Calculated properties

| crystal | space group | system | theory | result | observed |
|---|---|---|---|---|---|
| W3Se5S | Cmc21, orthorhombic | - | HSE06+D3 | ΔE_f -0.68 eV per atom | - |
| TiVN2 | R-3m | - | DFT (r2SCAN) | G 192 GPa; modulus of elasticity 467 GPa | - |
| Ir5FeLu2B2 | P4/mbm, tetragonal | - | DFT (r2SCAN) | maximum on-site magnetic moment 3.43 μB; spontaneous magnetization 0.38 T; Fermi-level spin polarization magnitude 24 %; energy gain of the FM state over the most stable alternative spin configuration 22 meV per magnetic atom | - |
| Pd3Pb3Bi4 | Cmcm | - | r²SCAN+rVV10 | bulk modulus B 72 GPa | - |
| Cs3SbO4 | Pnma, orthorhombic | neutral O vacancy, O-rich conditions | r²SCAN+rVV10 | formation energy 2.42 eV | - |
| SrMg2Rh2 | I4/mmm | - | DFT (r2SCAN) | bulk modulus B 70 GPa | - |
| TaK2NCl4 | P4mm, tetragonal | - | r²SCAN+rVV10 | total magnetic moment per atom 0.00 μB/atom | - |
| Cs2SrO2 | R-3m | - | DFT (r2SCAN) | volume 26.1 A^3/atom | - |
| Bi4Gd2O9 | I4/m, tetragonal | - | DFT (r2SCAN) | mass density 7.65 g/cm^3; decomposition energy (negative if stable) 34 meV per atom; cohesion energy 4.95 eV per atom | - |
| Lu2O3 | R-3c | - | hybrid DFT (HSE06) | volume 13.7 A^3/atom | Lu2O3 (I213): volume = 13.94 Å³/atom (diffraction) |
| Co7Al3 | C2/m | - | DFT (r2SCAN) | majority-minus-minority spin polarisation of the current 82 %; minimum directional plasma frequency 4.97 eV; ω_p (maximum over directions) 5.92 eV; product of bulk resistivity and electron mean free path 11.1 10⁻¹⁶ Ω m²; resistivity times electron mean free path along the axis where the product is smallest 8.3 10⁻¹⁶ Ω m²; ρ × λ (worst-case axis) 14.6 10⁻¹⁶ Ω m² | - |
| HfRu3Be2Al6 | P6/mmm | - | DFT (r2SCAN) | ΔE_f -0.51 eV per atom | - |